Simulation summary

Ge1 Na2 S4 Sr1 (space group No. 161), using the r²SCAN-relaxed structure | PBEsol-1/2 | calculated E_g: 3.6 eV; vs experiment: optical gap 3.8 eV (at an unstated temperature, from the absorption edge)
trirutile-type MgTa2O6 | B3LYP | calculated direct band gap: 4.70 eV; vs experiment: band gap 4.28 eV (absorption edge in optical transmission)
In2 Na2 S6 Si1 (space group No. 9), using the r²SCAN-relaxed structure | QSGW | calculated E_g: 4.8 eV; vs experiment: band gap 3.27 eV (monoclinic)
spinel CdCr2O4 (space group Fd-3m) | PBE+U (remark: the highest of several) | LO(Γ) frequency: 636 cm-1
La1 O4 P1 (space group No. 14) | PBE+D3 | isotropic shear modulus: 50.9 GPa | effective isotropic Young modulus Y: 132 GPa | Poisson coefficient ν in the isotropic approximation: 0.300 | elastic stiffness coefficient c11: 238 GPa | elastic stiffness coefficient c12: 70.6 GPa | elastic stiffness coefficient c13: 67.8 GPa; vs experiment: shear modulus 52 GPa (monazite), Young's modulus 133 GPa (monazite), Poisson's ratio 0.28 (monazite)
C1 S1 Ti2 (space group No. 194) | SCAN | cell parameter a: 3.195 Å | lattice constant c: 11.212 Å; vs experiment: a = 3.21, c = 11.2 Å (hexagonal)
zirconium germanide (Zr5Ge3) (space group No. 193) | revPBE+D3 | cell parameter a: 7.979 Å | lattice constant c: 5.516 Å; vs experiment: a = 8.01 Å (D8_8)
potassium lead chloride (KPb2Cl5) (space group No. 14) | r2SCAN meta-GGA (remark: it relaxed far from the starting structure; the highest of several in any direction) | LO(Γ) frequency: 227 cm-1
copper zinc tin sulfide (Cu2ZnSnS4) (space group No. 82) | r2SCANh | cell parameter a: 5.413 Å | lattice constant c: 10.818 Å; vs experiment: a = 5.434, c = 10.856 Å (kesterite, single crystal, single-crystal XRD)
rock-salt TiN (space group Fm-3m), on the r2SCAN structure | RPA | B_0: 284 GPa; vs experiment: bulk modulus 292 GPa
RuO2 (space group P42/mnm) | HSEsol | highest phonon frequency as q → 0 including the nonanalytic term: 810 cm-1
HgIn2S4 (space group Fd-3m) | rev-vdW-DF2 | formation energy per atom: -0.5 eV/atom